Computed values

Formula & Symmetry & System & Theory & Remark & Result & expt. \\
\hline
beta-indium monoselenide & - & two-dimensional (2D) nanosheet, 2 ML & r2SCAN+rVV10 & - & cleaving energy 0.24 J/m² & - \\
NaS2 & I-42d & Se substituting for S (4-fold site), 1 in 16 & SevenNet-0 (machine-learned potential) & - & substitution energy E$_{sub}$ 0.05 eV & - \\
polar orthorhombic zirconium dioxide & - & (100) facet, thickness t = 7.9 Å & PBE & - & electron affinity 3.87 eV & ZrO2 (phase not stated): electron affinity = 2.5 eV \\
trigonal ordered Mg$_{0.5}$Zn$_{0.5}$Se & P3m1, no. 156 & aluminum substituting for zinc (Al$_\text{Zn}$), 1 of 9 replaced & PBE & - & substitution energy E$_{sub}$ 0.84 eV & - \\
orthorhombic MnCoPtNi & Pmm2, no. 25 & (110) facet, thickness t = 4.3 Å & PBE & - & magnetic moment per atom 1.68 μB/atom & - \\
cubic RhAl$_3$ & Pm$\bar{3}$m, no. 221 & (111) facet, thickness t = 8.9 Å & PBEsol & - & electron work function 4.43 eV & - \\
hexagonal LiAg & P6$_3$/mmc, no. 194 & (10$\bar{1}$0) facet, thickness t = 5.1 Å & PW91 & - & electronic density of states near the Fermi level (within about 0.2 eV) 0.329 states/eV per atom & - \\
rhombohedral ordered Sc$_{0.5}$Al$_{0.5}$N & R$\bar{3}$m, no. 166 & (11$\bar{2}$0) facet, thickness t = 4.6 Å & SCAN & - & electron affinity 3.63 eV & - \\
ScSi2TaO8 & I-4m2 & - & PBE & - & isotropic shear modulus μ (Hill approximation) 105.2 GPa; isotropic Young's modulus in the Voigt–Reuss–Hill (VRH) scheme 271.5 GPa; single-crystal elastic constant C11 390.9 GPa; single-crystal elastic constant C12 69.56 GPa & - \\
tetragonal Hf$_2$Nb$_2$C$_2$PN & I4/mmm, no. 139 & neutral nitrogen-on-phosphorus antisite defect (N$_\text{P}$), 32-site supercell & PBE & - & electronic density of states near the Fermi level (within about 0.4 eV) 0.409 states/eV per atom & - \\
trigonal NbTaC & P3m1, no. 156 & (11$\bar{2}$0) facet, thickness t = 7.8 Å & PBE & - & mean nearest-neighbour distance 2.125 Å; height difference between the highest and lowest nuclei in the film 6.125 Å; minimum atomic pair distance r$_{min}$ 2.087 Å & - \\
magnesia & - & copper substituting for magnesium (Cu$_\text{Mg}$), 1 of 16 replaced & r2SCAN & - & substitution energy E$_{sub}$ 5.23 eV & - \\
W2MoO9 & Cmmm & - & LAK & - & calculated E$_{gap}$ 0.66 eV & - \\
rhombohedral Sr$_2$OS & R$\bar{3}$m, no. 166 & (11$\bar{2}$0) facet, thickness t = 7.9 Å & PBEsol & - & calculated E$_{gap}$ 2.24 eV & - \\
HfPtBi & I4mm & - & PBE & - & length of lattice vector a 3.415 Å; lattice constant c 11.73 Å; volumetric mass density 14.15 g/cm³; mean nearest-neighbour distance 2.922 Å; minimum atomic pair distance r$_{min}$ 2.733 Å & - \\
CoPtGeSi & P21 & (100) surface, 9.6 Å film & MS2 & - & electron work function 4.71 eV & - \\
Pt6SeS5Te6 & P31m & - & r2SCAN+D3(BJ) & - & electronic density of states near the Fermi level (within about 0.4 eV) 0.358 states/eV per atom; ΔH$_{mix}$ relative to PtSTe (P$\bar{3}$m1) and PtSeTe (P$\bar{3}$m1) 0.594 meV/atom & - \\
monoclinic In$_3$Al$_2$P$_2$As$_3$ & Cm, no. 8 & (010) facet, thickness t = 4.1 Å & r2SCAN & - & mean nearest-neighbour distance 2.399 Å; height difference between the highest and lowest nuclei in the film 2.780 Å; minimum atomic pair distance r$_{min}$ 2.321 Å & - \\
tetragonal ZrGa$_3$ & I4/mmm, no. 139 & aluminum substituting for gallium (Al$_\text{Ga}$) (site 2 of 2), Al doping level: 3.7% & PBE & - & electronic density of states near the Fermi level (within about 0.4 eV) 0.311 states/eV per atom & - \\
PdInSn & P3m1 & (11-20) surface, 3.4 Å film & r2SCAN & doubtful: it includes the strain energy of another functional's geometry & specific surface energy 0.71 J/m² & - \\
GdCoNi₄ & Cmmm, orthorhombic & - & WC & - & magnetic moment per atom 1.60 μB/atom & - \\
rhombohedral Mg$_2$HfZrO$_6$ & R3, no. 146 & - & MACE-MPA-0 (machine-learned potential) & - & bulk modulus B$_0$ 141 GPa & - \\
TiSn$_3$S$_7$Se & - & neutral vacant tin site (Va$_\text{Sn}$) (next to 5 S and 1 Se) in a sheet, 36-site supercell & r2SCAN & doubtful & valence band maximum below the vacuum level 6.08 eV & - \\
InGaAl2N4 & Cm & (010) surface, 4.8 Å film & PBEsol & - & mean nearest-neighbour distance 1.873 Å; height difference between the highest and lowest nuclei in the film 3.521 Å; minimum atomic pair distance r$_{min}$ 1.806 Å & - \\
monoclinic ordered MoS$_{1.5}$Se$_{0.5}$ & P2$_1$/m, no. 11 & two-dimensional (2D) nanosheet, 1 monolayer & r2SCAN+rVV10 & doubtful & electron affinity 4.06 eV & - \\
monoclinic zinc metasilicate & C2/m, no. 12 & (100) facet, thickness t = 11.8 Å & LDA & - & valence band maximum below the vacuum level 6.81 eV & - \\
C2 Tl1 V1 & R3m & neutral native thallium interstitial, 28-atom supercell, referenced to the pure elements & PBE & - & defect formation energy 1.75 eV & - \\
cubic VZn$_3$ & Pm$\bar{3}$m, no. 221 & - & LDA & - & electronic density of states near the Fermi level (within about 0.4 eV) 0.479 states/eV per atom & - \\
tetragonal aluminium phosphate & I$\bar{4}$, no. 82 & (100) facet, thickness t = 7.6 Å & HSE06@PBE & - & electron affinity 4.19 eV & - \\
trigonal CoPdNi & P3m1, no. 156 & (11$\bar{2}$0) facet, thickness t = 5.2 Å & PBEsol & - & electron work function 4.63 eV & - \\
trigonal PdNiBi$_2$ & P$\bar{3}$m1, no. 164 & (11$\bar{2}$0) facet, thickness t = 4.2 Å & PBE & - & electronic density of states near the Fermi level (within about 0.2 eV) 0.533 states/eV per atom & - \\
rhombohedral niobium diselenide & R$\bar{3}$m, no. 166 & two-dimensional (2D) nanosheet, 4 ML & PBE+D3(BJ) & - & electron work function 4.96 eV & NbSe2 (P63/mmc): work function = 5.9 eV \\